When PbAl2S4 (I422) is calculated with HSE06, the calculated lowest direct band-gap energy E_dir is 3.247 eV.

We ran HSE06 on δ′-NbN ([0001], [1-100] shear strain component = +3.38%) and found that its density of electronic states g(E) within roughly 0.2 eV on either side of the Fermi level is 0.139 states/eV per atom, its strain energy is 8.835 meV per atom and its shear stress τ is 7.959 GPa.

We ran r²SCAN on Ag3AsO3 (R3c) (-0.75% biaxial strain in the (0001) plane) and found that its strain along the (0001) plane normal is 0.801 %.

When MgIn2Se2Te2 (C2) is calculated with OFR2 (remark: doubtful), the hole effective mass mh* harmonically averaged over directions is 0.325 m_0.

We ran PBEsol on VAu2 (P6/mmm) (remark: not the ground state; doubtful) and found that its K0 is 194 GPa.

When AuPd2SnBi (P3m1) is calculated with HSE06, the calculated Eg is 0.00 eV.

When C7H6FN3O4S2 (P1) is calculated with B1WC, the calculated lowest direct band-gap energy E_dir is 4.740 eV.

When CdHfNbC (P2/m) is calculated with MACE-MPA-0 (machine-learned potential), the E_form is -0.49 eV/atom.

We ran WC on HfNbF6 (Fm-3m) (remark: doubtful: a missing or small moment may come from starting with too little spin, or none) and found that its K0 is 102 GPa.

We ran PET-OMat-S (machine-learned potential) on NbMo8 (I4/mmm) and found that its mean atomic volume is 16.0 A^3/atom.

We ran PBEsol on Cd3P2O8 (P-1) and found that its mean atomic volume is 13.2 A^3/atom. Measurements on Cd3P2O8 (Cmce) find a volume of 12.59 Å³/atom (diffraction).

We ran PBEsol+DMFT on Mg7CuO8 (P4/mmm) and found that its long-time d-shell moment in the paramagnet (maximum over sites) is 0.920 Bohr magnetons and its maximum instantaneous local moment of a d shell is 0.960 Bohr magnetons.